Calculated properties

[r2SCAN+D3(BJ)] Ga₅PAs₃Sb (space group Imm2, orthorhombic): electron effective mass = 0.06 m₀
[r2SCAN+D4] InAlBP3 (space group P3m1), (11-20) surface, 5.6 Å film: electron affinity (EA) = 4.29 eV
[HISS] IrAsTe, (010) film, about 12 Å thick: electron affinity (EA) = 4.22 eV
[DFT-r2SCAN] scheelite yttrium orthoniobate, tellurium-for-niobium substitution, 25% Te (remark: doubtful: a reported test of magnetic order or of stability may not show what is said of it): calculated maximum gap around the Fermi energy = 1.880 eV, calculated energy separation between the highest filled and lowest empty states = 0.639 eV [measured: undoped YNbO4 (C2/c): band gap 4.1 eV (powder, absorption edge and luminescence excitation)]
[DFT-HSE06] CaPt₂Ga₂ (space group I4/mmm, tetragonal), (100) surface plane, 4.1 Å film: calculated E_g = 0.00 eV
[SG4] Y₂Rh₂Zn (space group C2/c, monoclinic) (remark: doubtful: it includes the strain energy of another functional's geometry): enthalpy of formation = -0.69 eV per atom
[r2SCAN+rVV10] Li₂CdGe (space group Fm3̄m, cubic), (110) surface plane, 6.7 Å film (remark: doubtful): work function φ = 4.03 eV
[HSE06+D3(BJ)] β-gallium monosulfide, palladium-for-gallium substitution, 1 in 16: calculated maximum gap around the Fermi energy = 0.864 eV, calculated energy separation between the highest filled and lowest empty states = 0.000 eV [measured: undoped GaS (P63/mmc): band gap 2.5 eV]
[DFT-HSE06] In₆ReO₁₂ (space group R3̄, rhombohedral): calculated maximum gap around the Fermi energy = 2.029 eV, calculated energy separation between the highest filled and lowest empty states = 1.260 eV, largest single-site spin moment (m_max) = 0.538 Bohr magnetons
[DFT-r2SCAN] IrPd (space group Fddd): a = 5.469 angstrom, unit-cell edge length b = 5.472 angstrom, c-axis lattice parameter = 7.703 angstrom, D_calc = 17.21 g cm⁻³, average nearest-neighbor distance ⟨d_NN⟩ = 2.729 angstrom, average distance d_avg from Pd to the 12 nearest atoms = 2.731 angstrom
[DFT-PBEsol] CoPtNi₂Al₄ (space group P4mm, tetragonal) (remark: without LO-TO splitting): maximum zone-center phonon frequency (no LO-TO splitting) = 386 cm⁻¹
[r2SCAN+rVV10] Pt₂AuCu₅ (space group I4/mmm, tetragonal), zinc-for-copper substitution (next to 8 Cu and 4 Pt), 1 in 20: substitution energy = -0.74 eV